{"compound": "K2Hg3Se4 (potassium mercury selenide)", "space_group": "Pnma", "system": "ISPIN = 1", "method": "r2SCAN+rVV10", "formation energy [eV/atom]": -0.70}
{"compound": "Ir3TeBr7", "space_group": "Cm", "method": "r2SCAN+rVV10", "formation energy [eV/atom]": -0.35}
{"compound": "AgCd2AlTe4", "space_group": "I-42m", "method": "HSE06", "net magnetic moment [μB/atom]": 0.00}
{"compound": "BaPa2O6 (barium protactinium oxide)", "space_group": "Fm-3m", "method": "r2SCAN", "net magnetic moment [μB/atom]": 0.00}
{"compound": "cubic scandium dodecaboride", "method": "r2SCAN", "formation energy [eV/atom]": -0.23}
{"compound": "Cs2CoPdF6", "space_group": "Fm-3m", "method": "r2SCAN+rVV10", "volume [Å³/atom]": 15.5}
{"compound": "BaBeSi2O6", "space_group": "P21/c", "method": "r2SCAN", "volume [Å³/atom]": 12.9}
{"compound": "TaCuAlH", "space_group": "P4/nmm", "method": "r2SCAN", "formation energy [eV/atom]": -0.14}
{"compound": "Dy-Pd-Sn compound DyPdSn", "space_group": "P-62m", "method": "PBE", "density [g/cm³]": 9.76, "energy above competing phases [meV/atom]": -98, "states at Fermi level [per eV per atom]": 0.37}
{"compound": "Sr4Fe4O11 (strontium iron oxide)", "space_group": "Cmmm", "method": "r2SCAN", "largest atomic moment [μB]": 3.44, "magnetisation [T]": 0.00, "size of the spin polarisation at Fermi level [%]": 0.0, "lead of parallel spins over the best other order [meV per magnetic atom]": -7, "experimental value": "ordered moment 3.55 μB (for Fe, the largest, as the other Fe site stays paramagnetic)"}
{"compound": "Ni3B4 (nickel boride)", "space_group": "Immm", "method": "r2SCAN", "density [g/cm³]": 6.65, "energy above competing phases [meV/atom]": 157, "cohesive energy [eV/atom]": 5.59, "states at Fermi level [per eV per atom]": 0.37}
{"compound": "RbOH·2H2O", "space_group": "P4mm", "method": "r2SCAN+rVV10", "formation energy [eV/atom]": -1.26, "experimental value": "RbOH(H2O)2 (phase not stated): formation enthalpy -251.73 kcal/mol (single crystal, 298 K)"}
{"compound": "KCrS (potassium chromium sulfide)", "space_group": "P4/nmm", "method": "HSE06", "computed least direct gap [eV]": 0.43}
{"compound": "HfNiOsB (hafnium nickel osmium boride)", "space_group": "Pmma", "method": "r2SCAN", "net magnetic moment [μB/atom]": 0.00}
{"compound": "LiMg2BC2", "space_group": "P42/mnm", "method": "PBE", "computed least direct gap [eV]": 1.79}
{"compound": "Mn4TiO8 (manganese titanium oxide)", "space_group": "C2/m", "method": "r2SCAN+U", "volume [Å³/atom]": 10.8}
{"compound": "SrCuCoF7", "space_group": "C2/c", "method": "a study of an altermagnet's splitting in HSE06 (with r2SCAN's k-mesh correction)", "remark": "from a coarse k-mesh", "mean altermagnetic splitting in HSE06 [eV]": 0.043}
{"compound": "KLaSiSe4", "space_group": "P21", "method": "r2SCAN", "shear modulus [GPa]": 12, "Young's modulus [GPa]": 30}
{"compound": "Cs2FeAlO4 (cesium iron aluminum oxide)", "space_group": "F-43m", "method": "r2SCAN+U", "volume [Å³/atom]": 18.2}
{"compound": "NaLi2AgTa4O12", "space_group": "Immm", "method": "r2SCAN", "density [g/cm³]": 7.73, "cohesive energy [eV/atom]": 6.37}
{"compound": "Ba2IrZn3As4", "space_group": "C2/m", "method": "PBE", "net magnetic moment [μB/atom]": 0.00}
{"compound": "GaSeBr", "space_group": "Pnnm", "method": "DD-r2SCANH with spin-orbit coupling", "computed band gap [eV]": 3.75}
{"compound": "TiMo4As4 (titanium molybdenum arsenide)", "space_group": "Cm", "method": "r2SCAN", "formation energy [eV/atom]": -0.47}
{"compound": "TlCuTiTe3 (thallium copper titanium telluride)", "space_group": "P21/m", "method": "r2SCAN+rVV10", "net magnetic moment [μB/atom]": 0.00}
{"compound": "YCuB4 (yttrium copper boride)", "space_group": "Cmmm", "method": "PBE", "net magnetic moment [μB/atom]": 0.00}
{"compound": "Rb3Ac2Ta3O12 (rubidium actinium tantalum oxide)", "space_group": "R3", "method": "r2SCAN", "net magnetic moment [μB/atom]": 0.00}
{"compound": "Mn3W2Br12 (manganese tungsten bromide)", "space_group": "P2/m", "method": "r2SCAN+U+rVV10", "volume [Å³/atom]": 27.9}
{"compound": "CuBS2", "space_group": "C222", "method": "HSE06", "computed band gap [eV]": 2.71, "experimental value": "CuBS2 (I-42d): band gap 3.61 eV (powder, UV-Vis diffuse reflectance)"}
{"compound": "LiNiIrO4 (lithium nickel iridium oxide)", "space_group": "Imma", "system": "element: Li", "method": "r2SCAN+U", "mean binding energy of the Li [eV per atom]": 4.74, "mean voltage for removing all the Li [V]": 4.74, "swelling with the Li, against the emptied crystal [%]": 0.6, "energy above rivals with all the Li removed [meV per atom]": 248}
{"compound": "LaRu3Be2", "space_group": "P6/mmm", "method": "r2SCAN", "density [g/cm³]": 8.35, "cohesive energy [eV/atom]": 5.23, "states at Fermi level [per eV per atom]": 0.63}
{"compound": "TiCrC2", "space_group": "P63/mmc", "method": "r2SCAN", "density [g/cm³]": 5.68, "energy above competing phases [meV/atom]": 61, "cohesive energy [eV/atom]": 6.28, "states at Fermi level [per eV per atom]": 0.08}
{"compound": "lanthanum manganite", "space_group": "Pnma", "method": "r2SCAN+U", "volume [Å³/atom]": 12.2, "experimental value": "volume 12.24 Å³/atom (diffraction)"}